DFT results

Q: What does PBEsol give for LiAgH2F4 (No. 10)?
A: The volume is 10.5 Å³ per atom.

Task: estimate the vdW-DF result for a neutral Hf vacancy (next to 6 N) in Hf4CN3 (Pm-3m) (32-atom cell, from the pure elements) (remark: doubtful: it includes the strain energy of another functional's geometry).
Answer: formation energy 1.70 eV

In experiments on LiNbS2 (P63/mmc), the volume is 15.49 Å³/atom (diffraction).
Q: What does PBEsol give for 2H-LiNbS2 (P63/mmc)?
A: The volume is 15.4 Å³ per atom.

Q: What does revPBE+D3(BJ) give for In2Al3P3As2 (No. 160)?
A: The mean electron effective mass is 0.37 electron masses.

Task: estimate the rev-vdW-DF2 result for a sheet of BN (P-6m2) (3 layers).
Answer: ionization potential 5.95 eV

Q: What does PBE give for NiCu4 (001) (No. 12) (5.4 Å slab)?
A: The surface energy is 1.53 J/m².

Experimentally, TaC (Fm-3m) has a work function of 3.93 eV (298 K).
Q: What does PBE give for cubic tantalum monocarbide (110) (9.5 Å slab)?
A: The work function is 3.99 eV.

Q: What does AM05 give for NaLiGa8 (010) (No. 12) (8.4 Å slab) (remark: doubtful: it includes the strain energy of another functional's geometry)?
A: The surface energy is 0.64 J/m².